TiIr2Ga in I4/mmm by HSE06 => min. optical phonon freq. at Γ (imag. as negative) 119.2 1/cm
WSi₈ in I4/mmm, No. 139 by HSE06 => volume 13.8 Å³/atom
Cs₂PbZn₂S₄ in C2/m, No. 12 by revPBE0 => calculated Eg^dir 3.360 eV, median energy of optical excitations 7.061 eV
CaSb in P6₃/mmc, No. 194, (0001)-plane biaxial strain: +1.5% by TPSSh => volume 33.5 Å³/atom
CdO in P63mc by vdW-DF2 => volume 17.7 Å³/atom; vs experiment: CdO (Fm-3m): volume 12.95 Å³/atom (diffraction)
Ba2IrInO6 in C2/m by r2SCAN => net magnetization 0.20 Bohr magnetons per atom
YHfFe₂CGe₂ in Cm, No. 8 by mBEEF => DOS within ~0.2 eV of EF 0.442 states/eV per atom
Rb₂CrCl₂Br₂ in I4/mmm, No. 139, spins antiparallel between neighbouring (110) planes by PBEsol => DOS within ~0.4 eV of EF 0.364 states/eV per atom, maximum spin magnetic moment on a single atom 3.479 μ_B, ΔE vs. ferromagnetic start 269.3 meV per Cr atom
As2TeO6 in Aea2 by SCAN => electron effective mass 0.58 m_0
Ba₅Mg in P6̄2m, No. 189 by LDA => calculated Eg 0.00 eV
Cu2ZnGeTe4 in Ama2 by PBEsol => volume 26.8 Å³/atom
BaNi₄O₈ in R3̄m, No. 166 by HSE06 (remark: doubtful: it includes the strain energy of another functional's geometry) => ΔHf -1.25 eV atom⁻¹
Ta₂Ru₄CoNi in P4/mmm, No. 123, -1% [001] uniaxial strain by r2SCAN => DOS within ~0.2 eV of EF 0.955 states/eV per atom, σ (uniaxial, tension positive) -1.603 GPa
C40 NbSi2 in P6222 by LDA => ΔHf -0.64 eV atom⁻¹; vs experiment: formation enthalpy -32.1 kcal/mol, or -0.464 eV/atom (298 K)
WFeNi₆ in P4/mmm, No. 123, under 10 GPa by PBEsol => DOS within ~0.2 eV of EF 1.180 states/eV per atom, near-EF spin polarization -42.22 %, maximum spin magnetic moment on a single atom 2.883 μ_B, MAE (positive for easy axis) 0.060 meV atom⁻¹, magnetocrystalline anisotropy energy density (positive for an easy axis) 0.904 MJ/m³, orbital magnetic moment of the most magnetic element 0.068 μ_B
ZrTaMo₄ in Cmmm, No. 65 by EAM (force field) => bulk modulus B 229 GPa
chalcopyrite MgSiAs₂, sheared by +0.75% between the [100] and [001] axes by HSE06 => ⟨dNN⟩ 2.419 Å, shortest Si–neighbor distance in the first coordination shell 2.353 Å, d_max from Si to its first coordination shell 2.359 Å
Ba2Bi2O7 in C2/m, -3.6% biaxial strain in the (010) plane, other dimensions held by evGW0@r2SCAN => calculated Eg^dir 3.632 eV
4H-Si in P6₃/mmc, No. 194 by PBEsol => bulk modulus B 94 GPa; vs experiment: Si (diamond, Fd-3m): bulk modulus 99 GPa
NpRh2Ge2 in I4/mmm by BEEF-vdW (remark: doubtful: the cell isn't fully relaxed) => DOS within ~0.2 eV of EF 2.521 states/eV per atom, near-EF spin polarization 81.56 %, maximum spin magnetic moment on a single atom 4.002 μ_B
I in I4/mmm, No. 139, under 6 GPa by GAM => DOS within ~0.2 eV of EF 0.464 states/eV per atom, average band velocity magnitude at EF 12.79 10⁵ m/s
SrSiOSe2 in P212121 by PBEsol => volume 22.9 Å³/atom
Ni₁₂Ag₃Sn in P4/mmm, No. 123 by PBEsol => ΔHf 0.12 eV atom⁻¹
MgAg₂SnTe₃Se in Cm, No. 8 by r2SCAN => relative energy vs. the Cm ordering with 50% heteroatomic pairs 0.024 meV atom⁻¹
C4H4N2O3 in P-1 by HSE06+D3 => calculated Eg^dir 3.888 eV
Ti₃Ru₂Ir in I4/mmm, No. 139 by LDA => DOS within ~0.4 eV of EF 0.957 states/eV per atom
PbCd₃SeTe₃ in Pmm2, No. 25 by PBEsol => volume 35.4 Å³/atom
Mo₃Hf₂Ta₃C₈ in P2/m, No. 10 by r2SCAN => elastic-constant Debye temperature TD 628.2 K
La₄MoSbSe₂ in P2/m, No. 10 by PBEsol => DOS within ~0.2 eV of EF 0.658 states/eV per atom, near-EF spin polarization -64.49 %, Hill-averaged shear modulus GH 27.43 GPa, VRH Young's modulus 71.42 GPa, maximum spin magnetic moment on a single atom 0.774 μ_B, ν (Hill average) 0.302
Sn₄O₄TeS₃ in I4mm, No. 107 by r2SCAN+D3(BJ) => crystal density 6.209 g/cm³, ⟨dNN⟩ 2.402 Å, lattice parameter a 5.010 Å, lattice constant c 16.25 Å, average nearest-neighbor distance at the 4-coordinate Sn site 2.165 Å
BaMg3O4 in Cmmm by MACE-MPA-0 (machine-learned potential) => ΔHf -2.38 eV atom⁻¹
CuSiF₆ in P3̄1c, No. 163 by mBEEF => maximum spin magnetic moment on a single atom 0.821 μ_B